Calculated properties

At the PBEsol level, PbSi5Ge6 (#115) shows a volume of 22.8 A^3/atom.
According to r2SCAN+D3(BJ), the Na-Ag compound Na3Ag2 (#123) has a D(E) averaged from about 0.2 eV below to about 0.2 eV above E_F of 0.266 states/eV per atom.
At the PBE level, LaTaP2F2 (#166) shows a heat of formation of -1.41 eV/atom.
According to PBE, tetragonal PbTiO3 (#99) ((001) biaxial strain, ε = -1%) (remark: doubtful) has an electron band mass of 0.81 m0.
According to PBEsol, BaAlGeH (#156) (uniaxial [0001] strain of -2.25%, laterally clamped) (remark: doubtful) has a direction-averaged optical dielectric constant of 15.75 and an orientationally averaged refractive index in the long-wavelength limit of 3.968.
At the MACE-MPA-0 (machine-learned potential) level, Hf2Ta3NbC6 (Pm) (-1% biaxial strain in the (001) plane) shows a ΔE vs. the undeformed cell of 4.846 meV atom⁻¹ and a half-trace of the in-plane stress tensor (compression negative) of -6.804 GPa.
According to PBEsol, the Ru-Co-Al compound Ru3Co2Al5 (#10) (remark: doubtful: it includes the strain energy of another functional's geometry) has a heat of formation of -0.61 eV/atom.
According to PBE, the lithium tantalum niobium oxide Li2TaNbO6 (#12) has a volume of 12.6 A^3/atom.
According to rev-vdW-DF2, Pt3Se4Te2 (#156) ((0001) biaxial strain, ε = +2%) has an a of 3.970 Å, a unit cell dimension c of 14.62 Å, a ρ of 9.621 g cm⁻³, an average nearest-neighbor distance ⟨d_NN⟩ of 2.615 Å, a min. Te–1NN distance of 2.667 Å and a first-shell Te bond distance (max.) of 2.674 Å.
At the PBE level, wurtzite GaN (#186) ((0001) biaxial strain, ε = +3.6%) shows a volume of 12.4 A^3/atom. Experiment gives unstrained GaN (P63mc) a volume of 11.52 Å³/atom (diffraction).
At the HSE06 level, a two-dimensional crystal of ordered W0.5Mo0.5Se2 (uniaxial strain of +3.6% in the sheet plane, transverse to the shortest primitive vector, no Poisson relaxation) shows a computed energy band gap of 1.88 eV.
According to SevenNet-0+D3(BJ) (machine-learned potential), gamma-GaSe (R3m) (+0.8% biaxial strain in the (0001) plane) has a volume of 25.1 A^3/atom. When unstrained GaSe (P63/mmc) is measured, the volume is 24.24 Å³/atom (diffraction).
At the PBE level, ordered FeGe0.5Si0.5 (#4) (under 4.5 GPa) shows a D(E) averaged from about 0.2 eV below to about 0.2 eV above E_F of 0.868 states/eV per atom, a spin polarization near the Fermi level of -55.21 % and a maximum site-projected spin moment of 1.065 μ_B.
According to PBE, CuAu-ordered GaAs0.5P0.5 (remark: without LO-TO splitting) has a highest Γ-point phonon frequency of 332 cm⁻¹.
At the HSEsol level, a sheet of Hf3S5Te shows an electron affinity χ of 4.82 eV.
At the MACE-MPA-0 (machine-learned potential) level, the titanium aluminum oxide TiAl3O6 (#146) shows a volume of 9.2 A^3/atom.
At the LAK level, the Mg-Li-Sn compound MgLi2Sn (#225) shows a D(E) averaged from about 0.2 eV below to about 0.2 eV above E_F of 0.214 states/eV per atom and a ⟨v_F⟩ of 8.737 10⁵ m/s.
At the PBE level, the tantalum nickel phosphide Ta2NiP2 (#194) shows a magnetic moment per atom of 0.00 μ_B/atom.
According to RPBE, HfTa3C2N2 (#156) (uniaxial [0001] strain of -2.4%, laterally clamped) has a D(E) averaged from about 0.2 eV below to about 0.2 eV above E_F of 0.381 states/eV per atom.
According to PBE, ordered Sn0.5Ge0.5 (#186) has a volume of 30.0 A^3/atom.
At the PBE level, H-phase Ti2AlN ((0001) biaxial strain, ε = -0.8%) shows a (0001) out-of-plane strain of 0.504 %.
According to LDA, MnTiPSb (#156) (under 2 GPa) has a magnetic moment per atom of 0.63 μ_B/atom.
At the rVV10 level, Ge2As2Te5 (#156) shows a volume of 29.2 A^3/atom.
According to LDA, the lead gallium oxide PbGa2O4 (#9) ((001) biaxial strain, ε = +1.5%) (remark: doubtful) has a hole eff. mass (directional harmonic avg.) of 2.370 m0.
At the PBE+D3(BJ) level, ordered W0.5Mo0.5S2 (#187) ((0001) biaxial strain, ε = -2.4%) shows a hole eff. mass (directional harmonic avg.) of 0.797 m0, a ΔE vs. the undeformed cell of 19.70 meV atom⁻¹ and a half-trace of the in-plane stress tensor (compression negative) of -7.707 GPa.
At the PBEsol level, ordered Zn0.5Hg0.5S (#115) shows a frequency of the lowest Γ-point optical mode (negative values denote imaginary frequencies) of 41.52 cm⁻¹.
According to PBEsol, Zr2SiC3 (#8) has a first-shell ⟨d⟩ at the Zr site of 2.307 Å.
According to PBEsol, the hafnium tantalum silicide HfTaSi4 (#22) has a D(E) averaged from about 0.2 eV below to about 0.2 eV above E_F of 0.234 states/eV per atom.
According to PBEsol, the Ni-Pt-Ag-Cu compound NiPtAg2Cu4 (#123) has a heat of formation of 0.05 eV/atom.
At the PBE+D3(BJ) level, 2H-ZnS shows a volume of 19.6 A^3/atom. Measurements on ZnS (P63mc) find a volume of 19.81 Å³/atom (diffraction).
According to PET-OMat-S (machine-learned potential), the cobalt zinc oxide CoZnO2 (#156) ((0001) biaxial strain, ε = -0.75%) (remark: not the ground state) has a ΔE vs. the undeformed cell of 0.956 meV atom⁻¹ and a half-trace of the in-plane stress tensor (compression negative) of -1.611 GPa.
At the PBE+D3 level, ordered Ge0.9Si0.1 (#119) (remark: without LO-TO splitting) shows a highest Γ-point phonon frequency of 376 cm⁻¹.